Computed values

| Formula | Space group | Case | measured | Functional | Remark | Result |
|---|---|---|---|---|---|---|
| Sr-Hg-In-Bi compound SrHg2InBi | No. 12 | +2% equibiaxial strain in (010) | - | BEEF-vdW | - | electronic density of states near the Fermi level (within about 0.2 eV) 0.287 states/eV per atom; direction-averaged in-plane stress σip (positive for tension) 0.514 GPa |
| Y-Zr-Ir compound Y2ZrIr3 | No. 123 | - | - | DFT-PBEsol | - | electronic density of states near the Fermi level (within about 0.2 eV) 0.485 states/eV per atom |
| Cd2LaInSi (cadmium lanthanum indium silicide) | No. 107 | using the Mg2LaInSi cell parameters | - | DFT-r2SCAN | - | electronic density of states near the Fermi level (within about 0.2 eV) 0.545 states/eV per atom |
| Ir-Co-Ni-Ga compound IrCo4NiGa2 | No. 166 | - | - | OFR2 | - | electronic density of states near the Fermi level (within about 0.2 eV) 0.833 states/eV per atom; spin polarisation of the electronic states near the Fermi level -48.88 %; largest atomic spin magnetic moment 1.472 μB |
| Au2In2Sn | P3m1 | - | - | DFT-PBEsol | - | electronic density of states near the Fermi level (within about 0.2 eV) 0.392 states/eV per atom |
| In3Al2N3As2 | Cm | - | - | vdW-DF3-opt2 | - | electronic density of states near the Fermi level (within about 0.2 eV) 0.066 states/eV per atom |
| Y4STe5 | No. 12 | - | - | r2SCAN-L | - | electronic density of states near the Fermi level (within about 0.2 eV) 0.164 states/eV per atom |
| HfTiMo2Si4 (hafnium titanium molybdenum silicide) | No. 25 | at a pressure of 6 GPa | - | WC | - | electronic density of states near the Fermi level (within about 0.2 eV) 0.443 states/eV per atom |
| PbZnSTe | No. 160 | at a pressure of 0.5 GPa | - | DFT-PBEsol | - | electronic density of states near the Fermi level (within about 0.2 eV) 0.143 states/eV per atom |
| C15 PuNi2 | No. 227 | - | - | DFT-HSE06 | doubtful | electronic density of states near the Fermi level (within about 0.2 eV) 0.660 states/eV per atom; spin polarisation of the electronic states near the Fermi level 80.31 %; largest atomic spin magnetic moment 5.145 μB |
| SrCaCu2As2 | P-3m1 | - | - | DFT-PBEsol | - | electronic density of states near the Fermi level (within about 0.2 eV) 0.119 states/eV per atom |
| Sc2Zr3N4 (scandium zirconium nitride) | No. 164 | - | - | DFT-r2SCAN | doubtful | electronic density of states near the Fermi level (within about 0.2 eV) 0.347 states/eV per atom |
| Ir-Co-Cu-Al compound IrCoCu2Al6 | No. 156 | under +2.25% shear between [0001] and [1-100] | - | DFT-r2SCAN | - | electronic density of states near the Fermi level (within about 0.2 eV) 0.232 states/eV per atom; strain energy Es 2.055 meV/atom; shear stress τ 1.986 GPa |
| Sc-Ir-Ag-Zn compound Sc4IrAg2Zn | No. 166 | at a pressure of 4 GPa | - | DFT-r2SCAN | - | electronic density of states near the Fermi level (within about 0.2 eV) 0.623 states/eV per atom |
| Mo5Al2C2N | No. 166 | at a pressure of 10 GPa | - | DFT (LDA) | - | electronic density of states near the Fermi level (within about 0.2 eV) 0.896 states/eV per atom |
| Y3PdZn2 | P4/mmm | - | - | DFT (LDA) | - | electronic density of states near the Fermi level (within about 0.2 eV) 0.708 states/eV per atom |
| Ca-Mg-Hg-Ga compound Ca2MgHg4Ga3 | No. 115 | using the Ca2MgAu4Ga3 cell parameters | - | DFT-PBEsol | - | electronic density of states near the Fermi level (within about 0.2 eV) 0.383 states/eV per atom |
| Ir-Ni compound Ir2Ni | No. 164 | +1.5% equibiaxial strain in (11-20) | - | HSE12s | - | electronic density of states near the Fermi level (within about 0.2 eV) 0.696 states/eV per atom; Fermi-surface average of vF 6.355 10⁵ m/s; strain energy Es 12.64 meV/atom; direction-averaged in-plane stress σip (positive for tension) 10.12 GPa |
| La2MoO2 (lanthanum molybdenum oxide) | No. 139 | - | - | DFT-PBEsol | doubtful: a missing or small moment may come from starting with too little spin, or none | electronic density of states near the Fermi level (within about 0.2 eV) 1.486 states/eV per atom |
| Sr-Ca-Zn compound Sr4CaZn | No. 123 | -3.6% equibiaxial strain in (001) | - | DFT-PBEsol | - | electronic density of states near the Fermi level (within about 0.2 eV) 1.066 states/eV per atom; strain energy Es 9.792 meV/atom; direction-averaged in-plane stress σip (positive for tension) -1.139 GPa |
| Ta-Mo-Au-Al compound TaMoAuAl5 | No. 25 | -0.5% equibiaxial strain in (100) | - | TM | - | electronic density of states near the Fermi level (within about 0.2 eV) 0.309 states/eV per atom |
| TiRuCu | Cmcm | - | - | DFT-r2SCAN | - | electronic density of states near the Fermi level (within about 0.2 eV) 0.567 states/eV per atom |
| Tl4SSe | No. 12 | -2.4% biaxial (010) strain at constant perpendicular cell length | - | DFT (LDA) | - | electronic density of states near the Fermi level (within about 0.2 eV) 0.122 states/eV per atom |
| LaGeTeO6 | No. 149 | - | - | r2SCAN+rVV10 | doubtful: the average over energy may be far from the value at the Fermi level itself, and can even change the other way | electronic density of states near the Fermi level (within about 0.2 eV) 0.490 states/eV per atom |
| Ga3AsTe3 | R3m | - | - | BLYP | - | electronic density of states near the Fermi level (within about 0.2 eV) 0.267 states/eV per atom |
| Ti3S4Te2 | No. 164 | - | - | DFT-r2SCAN | - | electronic density of states near the Fermi level (within about 0.2 eV) 0.343 states/eV per atom |
| Mo-Cu compound MoCu3 | No. 47 | - | - | DFT-PBEsol | - | electronic density of states near the Fermi level (within about 0.2 eV) 0.631 states/eV per atom; Fermi-surface average of vF 3.727 10⁵ m/s; energy relative to the Pmmn phase -108.0 meV/atom |
| Np | P4/nmm | - | - | v2-sregTM | - | electronic density of states near the Fermi level (within about 0.2 eV) 1.994 states/eV per atom |
| Pd5Cu4 | I4/mmm | +2% biaxial strain in the (100) plane, other dimensions held | - | DFT-r2SCAN | - | electronic density of states near the Fermi level (within about 0.2 eV) 0.709 states/eV per atom; strain energy Es 12.16 meV/atom; direction-averaged in-plane stress σip (positive for tension) 6.820 GPa |
| PdNS2F6 | No. 65 | - | - | rev-vdW-DF2 | - | electronic density of states near the Fermi level (within about 0.2 eV) 0.356 states/eV per atom |
| CsCl-type CuZr | - | - | - | DFT-r2SCAN | - | electronic density of states near the Fermi level (within about 0.2 eV) 1.406 states/eV per atom; Fermi-surface average of vF 2.828 10⁵ m/s |
| L10 CoPt | No. 123 | - | ordered moment = 1.7 μB (for Co, on a powder) | OFR2 | - | electronic density of states near the Fermi level (within about 0.2 eV) 0.918 states/eV per atom; Fermi-surface average of vF 4.244 10⁵ m/s; spin polarisation of the electronic states near the Fermi level -57.96 %; largest atomic spin magnetic moment 1.932 μB |